[GGA-PBEsol] Li₂CaOTe (space group P4/mmm) (remark: doubtful: two programs disagree under PBEsol; without LO-TO splitting): ω_max(Γ) = 384 cm⁻¹
[r²SCAN] CaLaPdZn2 (space group Imm2), -1.2% biaxial strain in the (100) plane (remark: without LO-TO splitting): ω_max(Γ) = 241 cm⁻¹
[HSE] KPbIrH₆ (space group F4̄3m) (remark: without LO-TO splitting): ω_max(Γ) = 2033 cm⁻¹
[r²SCAN] RbLaSnBr₆ (space group P312), +1% biaxial strain in the (11-20) plane (remark: without LO-TO splitting): ω_max(Γ) = 164 cm⁻¹
[MACE-MPA-0 (machine-learned potential)] Pt4CuAl3 (space group P4/mmm) (remark: without LO-TO splitting): ω_max(Γ) = 310 cm⁻¹
[r²SCAN] ScInN₂ (space group Pmmn) (remark: without LO-TO splitting): ω_max(Γ) = 583 cm⁻¹
[GGA-PBEsol] In₃Ga₂P₃As₂ (space group Imm2) (remark: without LO-TO splitting): ω_max(Γ) = 338 cm⁻¹
[r²SCAN] KCuH₂ (space group C2/m) (remark: without LO-TO splitting): ω_max(Γ) = 1390 cm⁻¹
[GGA-PBEsol] GaAlInB₂N₅ (space group Cm) (remark: without LO-TO splitting): ω_max(Γ) = 987 cm⁻¹
[GGA-PBEsol] Fr₂CuAgTiS₄ (space group C222), +2% uniaxial strain along [010] (remark: without LO-TO splitting): ω_max(Γ) = 419 cm⁻¹
[r²SCAN] La2NiO2 (space group I4/mmm) (remark: doubtful: the cell's symmetry or starting geometry may have kept it from a lower structure; without LO-TO splitting): ω_max(Γ) = 292 cm⁻¹
[DFT-LDA] chalcopyrite ZnSnN₂ (space group I4̄2d), at 7.5 GPa (remark: without LO-TO splitting): ω_max(Γ) = 680 cm⁻¹
[PET-OMat-S (machine-learned potential)] La₅Ga (space group Cmmm) (remark: without LO-TO splitting): ω_max(Γ) = 96 cm⁻¹
[rigid-ion Morse (force field)] CaGe₂O₅ (space group P1̄) (remark: doubtful; without LO-TO splitting): ω_max(Γ) = 942 cm⁻¹
[rev-vdW-DF2] Cu3Au-type Pt₃Sn (remark: without LO-TO splitting): ω_max(Γ) = 166 cm⁻¹
[r²SCAN] C11b Cr₂Al (space group I4/mmm) (remark: without LO-TO splitting): ω_max(Γ) = 404 cm⁻¹
[r²SCAN] VCo2Zn (space group P4/mmm) (remark: without LO-TO splitting): ω_max(Γ) = 295 cm⁻¹
[GGA-PBEsol] NbAu (space group P4/mmm) (remark: without LO-TO splitting): ω_max(Γ) = 183 cm⁻¹
[PET-OMAD-S (machine-learned potential)] Sn₇Si (space group R3m), +1.5% biaxial strain in the (11-20) plane, other dimensions held (remark: without LO-TO splitting): ω_max(Γ) = 298 cm⁻¹
[HISS] CN (space group Pnnm), -4.5% biaxial strain in the (010) plane (remark: without LO-TO splitting): ω_max(Γ) = 1610 cm⁻¹; vs lab value: unstrained CN (Pbca): highest zone-centre phonon = 2340 cm⁻¹ (20 K, Raman spectroscopy)
[r²SCAN] Na₃SbSe₄ (space group I4̄2m) (remark: without LO-TO splitting): ω_max(Γ) = 251 cm⁻¹
[AM05] Mg₂Hg₂S₃Te (space group Cmmm) (remark: without LO-TO splitting): ω_max(Γ) = 238 cm⁻¹
[GGA-PBEsol] TiMoRu₆ (space group P4/mmm) (remark: without LO-TO splitting): ω_max(Γ) = 226 cm⁻¹
[HSE] VRhZn (space group P4/nmm), -3% biaxial strain in the (001) plane, other dimensions held (remark: without LO-TO splitting): ω_max(Γ) = 396 cm⁻¹